DFT results

r²SCAN gives Sr2Sn3Ge (space group Pmm2) a unscreened plasma energy of free electrons of 4.62 eV, a least unscreened plasma energy over polarisations of 3.85 eV, a lowest plasmon of 11.57 eV, a sunlight absorbed by an opaque piece of 47 %, a daylight through a 10 nm film of 29 % and a width of hyperbolic range of 0.61 eV.
r²SCAN gives K2Na2Gd4Nb2O13 (space group C2/c) an energy above hull of 0.0 meV/atom, a cohesive energy of 6.12 eV/atom and a density of 5.64 g/cm³.
HSE gives Y4Ti3SnO14 (space group R-3m) a calculated least direct gap of 4.79 eV, a calculated band gap with spin-orbit coupling of 4.76 eV and a calculated least direct gap with spin-orbit coupling of 4.76 eV.
r²SCAN gives hexagonal manganese monotelluride a distance to the next valence band of its spin of 0.00 eV.
r²SCAN predicts that Li2ScNpO6 (space group R3) has an energy above hull of 67 meV/atom, a cohesive energy of 5.70 eV/atom, a density of 5.75 g/cm³ and a formation energy with spin-orbit coupling of -2.887 eV/atom.
r²SCAN gives LaSc5Mg4 (space group P4/mmm) a magnetic moment of 0.0 μB per atom.
r²SCAN gives Co5NiPt6 (space group Immm) a sizes of spin moments (with spin-orbit coupling, Co) of 2.21 μB, a sizes of spin moments (with spin-orbit coupling, Ni) of 0.98 μB, a sizes of spin moments (with spin-orbit coupling, Pt) of 0.39 μB and a net spin moment (with spin-orbit coupling) of 13.64 μB per formula unit.
r²SCAN predicts that Ca5Ge5Si2 (space group C2/m) has an interband ε2 (0.5 eV) of 23, an interband ε2 (0.75 eV) of 22, an interband ε2 (1 eV) of 21, an interband ε2 (1.25 eV) of 17, an interband ε2 (1.5 eV) of 16 and an interband ε2 (2 eV) of 19.
r²SCAN gives HfZrNb2Sn2 (space group I4mm) a volume of 21 Å³ per atom.
HSE predicts that (NH4)2(N2H6)(SO4)2 (space group P-1) has a calculated least direct gap of 7.45 eV and a calculated band gap with spin-orbit coupling of 7.39 eV.
Experimentally, SiSe2 (Ibam) has a density of 3.65 g/cm³. r2SCAN+rVV10 gives SiSe2 (silicon(IV) selenide) (space group I4/mcm) (remark: elastically unstable) a density of 3.42 g/cm³.
r²SCAN predicts that TlMnSeF2 (space group P4/mmm) has an absorption of a small sphere in water (400 to 700 nm) of 34 μm²/μm³ and an absorption of a small sphere in water (700 to 1350 nm) of 10 μm²/μm³.
r²SCAN predicts that BaAgAuGa2 (space group Imm2) has a mean Bader basin volume (Ba) of 26.0 Å³, a mean Bader basin volume (Ag) of 22.0 Å³, a mean Bader basin volume (Au) of 27.7 Å³ and a mean Bader basin volume (Ga) of 20.2 Å³.
In experiments on Cu3V2O8 (P-1), the density is 4.5 g/cm³ (mcbirneyite, calculated from X-ray cell) and the bulk modulus is 52 GPa (high-pressure synchrotron X-ray diffraction). r²SCAN predicts that mcbirneyite (copper(II) orthovanadate) has a shear modulus of 34.0 GPa, a Young's modulus of 86.9 GPa, a Poisson ratio of 0.28, a density of 4.50 g/cm³, a hydrostatic bulk modulus of 47.1 GPa and a universal anisotropy index of 3.6.
r²SCAN gives La3Rh4Sn4 (space group I-43m) a reflectance (450 nm) of 50 %, a reflectance (550 nm) of 53 %, a reflectance (633 nm) of 51 % and a reflectance (650 nm) of 51 %.
r²SCAN predicts that MgNi2PdN (space group P4/mmm) has a width of hyperbolic range of 0.00 eV and a mean interband ε2 from 800 to 2500 nm of 23.
r²SCAN gives BaGa2Al4 (space group Cmmm) a unscreened plasma energy of free electrons of 5.79 eV, a least unscreened plasma energy over polarisations of 4.31 eV, a lowest plasmon of 12.53 eV, a plasmonic quality −ε1/ε2 at 633 nm of 0.24, a sunlight absorbed by an opaque piece of 30 % and a daylight through a 10 nm film of 12 %.
r²SCAN gives Sr3(BO3)2 (strontium orthoborate) (space group R-3c) a quadrupole coupling size (B) of 2.63 MHz, a highest NQR line (B) of 1.32 MHz, a field gradient Vzz (O) of -5.40 ×10²¹ V/m², a field gradient's asymmetry (O) of 0.88, a quadrupole coupling size (O) of 3.34 MHz and a highest NQR line (O) of 0.901 MHz.
r2SCAN+rVV10 predicts that Tl3GeTe3 (space group P-1) has a mean Bader charge (Tl) of 0.44 e, a mean Bader charge (Ge) of 0.34 e and a mean Bader charge (Te) of -0.55 e.
r2SCAN+rVV10 gives Rb2MoSe3 (space group C2/m) an energy above hull of 42 meV/atom, a cohesive energy of 3.62 eV/atom and a density of 4.10 g/cm³.
r²SCAN gives Cu6AuAl2 (space group P-1) a states at the Fermi level per eV per atom of its element (Cu 3d) of 0.090, a states at the Fermi level per eV per atom of its element (Au 5d) of 0.083 and a states at the Fermi level per eV per atom of its element (Al 3p) of 0.39.
r²SCAN gives Ni5Ir3 (space group P4/mmm) a plasma frequency of 5.97 eV, a rms Fermi velocity of 3.69 ×10⁵ m/s, a resistivity times mean free path of 6.31 ×10⁻¹⁶ Ω m², a lowest plasma frequency of 5.17 eV, a highest plasma frequency of 6.34 eV and a resistivity times mean free path along best axis of 5.52 ×10⁻¹⁶ Ω m².
r2SCAN shifted to the HSE06 gap predicts that Pr2TiO5 (space group Pnma) has a refractive index at 589 nm (along a) of 2.03, a refractive index at 589 nm (along b) of 2.02 and a refractive index at 589 nm (along c) of 2.04.
r²SCAN predicts that RhGeSbO6 (space group P-31c) has an elastic constant (C11) of 421 GPa, an elastic constant (C12) of 172 GPa, an elastic constant (C13) of 138 GPa, an elastic constant (C33) of 262 GPa, an elastic constant (C44) of 137 GPa and an elastic constant (C15) of 26.8 GPa.
r2SCAN+rVV10 shifted to the HSE06 gap predicts that AgPbUS4 (space group Imma) has a calculated onset above band gap of 0.10 eV, an onset of direct absorption at 10 per μm of 1.84 eV, a direct absorption at 589 nm of 19 per μm and an efficiency of an ideal solar cell 0.5 μm thick by direct absorption of 29.9 %.
When Ta2O5 (phase not stated) is measured, the shear modulus is 58 GPa (effective C44 of textured sputtered film, surface acoustic waves), the Young's modulus is 119 GPa (film, e-beam deposited on Co-Cr substrate), the Poisson's ratio is 0.29 (film) and the density is 8.2 g/cm³ (printed as specific gravity). r²SCAN predicts that Ta2O5 (ditantalum pentoxide) (space group Cm) has a shear modulus of 79.0 GPa, a Young's modulus of 201 GPa, a Poisson ratio of 0.27, a density of 8.20 g/cm³, a hydrostatic bulk modulus of 147 GPa and a universal anisotropy index of 0.53.
In the lab, Sr5In3 (I4/mcm) shows a volume of 39.25 Å³/atom (diffraction). r²SCAN gives Sr5In3 (space group P63/mcm) a volume of 40 Å³ per atom.
r2SCAN+rVV10 shifted to the HSE06 gap predicts that C18H18O5 (space group C2) has an onset of direct absorption at 1 per μm of 4.01 eV, a calculated onset above band gap of 0.22 eV, an onset of direct absorption at 10 per μm of 4.01 eV, a direct absorption at 589 nm of 0.00 per μm and an efficiency of an ideal solar cell 0.5 μm thick by direct absorption of 0.0 %.
r²SCAN predicts that BaNb3S6 (space group P63/mcm) has a reflectance (450 nm) of 36 %, a reflectance (550 nm) of 34 %, a reflectance (633 nm) of 31 % and a reflectance (650 nm) of 31 %.
r²SCAN predicts that Sc4SnSbO (space group Cmcm) has a wavelength (dip in reflectance) of 650 nm and a reflectance (dip in reflectance) of 38 %.
r²SCAN predicts that FePd2Pt2 (space group I4/mmm) has a field gradient Vzz (Fe) of 1.33 ×10²¹ V/m², a field gradient's asymmetry (Fe) of 0.00, a field gradient Vzz (Pd) of -2.30 ×10²¹ V/m², a field gradient's asymmetry (Pd) of 0.00, a quadrupole coupling size (Pd) of 36.6 MHz and a highest NQR line (Pd) of 11.0 MHz.
r²SCAN predicts that CsSF5 (space group P2_1/m) has a mean Bader charge (Cs) of 0.96 e, a mean Bader charge (S) of 2.39 e and a mean Bader charge (F) of -0.67 e.